formula, space group, case, theory, remark, result, experiment
GeTaVS6, -, "sheet, uniaxial ΔL/L0 = +1.5% along the in-plane direction orthogonal to a shortest lattice vector", SCAN, -, CBM depth below vacuum 5.45 eV, -
InGaSe2, "P63mc, hexagonal", -, r2SCAN+rVV10, -, hole effective mass (harmonic mean over directions) 0.207 m_0, -
Au2CuInSn4, "P2/m, monoclinic", "ε_[100] = +0.75%, uniaxial", r²SCAN, -, N(E) within ~0.2 eV of EF 0.403 states/eV per atom; energy difference ΔE with respect to the unstrained lattice 0.217 meV per atom; axial stress under uniaxial loading (tensile positive) 0.461 GPa, -
HgTe, F-43m, -, PBEsol, -, V/N 34.5 Å³/atom, volume 33.70 Å³/atom (diffraction)
ZrTiSi2, "Pmc21, orthorhombic", -, PBEsol, -, N(E) within ~0.2 eV of EF 0.291 states/eV per atom, -
KYS2, "R-3m, rhombohedral", "ε_[1-100] = -1.5%, uniaxial", HSE06@PBE, -, calculated bandgap 3.35 eV, "KYS2 (R-3m): band gap 4.01 eV (doped, band edge in photoluminescence excitation)"
SrMgMn2O5, Pmmm, -, PBE, not the ground state, calculated bandgap 0.00 eV, -
Cs2RbInF6, Fm-3m, -, PBEsol, -, lowest optical phonon frequency at Γ (imaginary shown as negative) -63.47 cm⁻¹; average ε∞ 2.286; long-wavelength refractive index n∞ averaged over polarisation directions 1.512; ne − no 0.000, -
BaSrMo2O6, "P4/mmm, tetragonal", (001) plane strained biaxially by -1.2%, PBEsol, -, strain perpendicular to the (001) plane 0.611 %, -
InGaNSb, "P3m1, trigonal", "+1% (0001) biaxial strain, out-of-plane dimension fixed", PET-OMat-S (machine-learned potential), -, energy difference ΔE with respect to the unstrained lattice 2.049 meV per atom; half-trace of the in-plane stress tensor (compression negative) 1.392 GPa, -
Li3AuO, "Pm-3m, cubic", -, PBEsol, -, bulk modulus 57 GPa, -
VMo2CrN4, "P-3m1, trigonal", -, PBE, -, V/N 9.4 Å³/atom, -
Sn3Si7, R3m, -2.4% biaxial strain in the (0001) plane, r²SCAN, without LO-TO splitting, highest Γ-point phonon frequency 493 cm⁻¹, -
TiWAl6, "P4/mmm, tetragonal", -, r²SCAN, -, lowest optical phonon frequency at Γ (imaginary shown as negative) 137.8 cm⁻¹, -
CdSn3O4, P4mm, on the lattice of MgSn3O4, rev-vdW-DF2, doubtful: the gap is so narrow that the bands may be inverted, hole effective mass (harmonic mean over directions) 0.780 m_0, -
BaK2S2, "P-3m1, trigonal", -, PBEsol, -, enthalpy of formation -1.45 eV/atom, -
VWC2, "Pmm2, orthorhombic", -, MACE-MPA-0 (machine-learned potential), -, enthalpy of formation -0.18 eV/atom, -
gallium monophosphide, "P63/mmc, hexagonal", -, MACE-MPA-0 (machine-learned potential), -, enthalpy of formation -0.03 eV/atom, "GaP (sphalerite, F-43m): formation enthalpy -0.529 eV/atom (298 K, dissociation pressure)"
Li2TaSbO6, "C2/m, monoclinic", -, LDA, doubtful, hole effective mass (harmonic mean over directions) 2.646 m_0, -
KPdIn, F-43m, at 1.5 GPa, PBEsol, -, N(E) within ~0.2 eV of EF 0.505 states/eV per atom; average Fermi velocity 5.394 10⁵ m/s, -
MgZnO2, "P-4m2, tetragonal", pressurized to 12 GPa, HSE06@PBE, -, calculated minimum vertical band gap 4.072 eV, "MgZnO2 (alloy, P63mc): band gap 4.5 eV (film)"
Al4TeSe2S, P3m1, -, PBEsol+D3(BJ), -, me* 0.44 m_0, -
RbSbRu2O6, P4/mmm, -, SevenNet-l3i5 (machine-learned potential), -, lowest optical phonon frequency at Γ (imaginary shown as negative) -183.2 cm⁻¹, -
LaCrGe3, "P63/mmc, hexagonal", ferromagnetic configuration, LDA, doubtful: it includes the strain energy of another functional's geometry, enthalpy of formation -0.48 eV/atom, -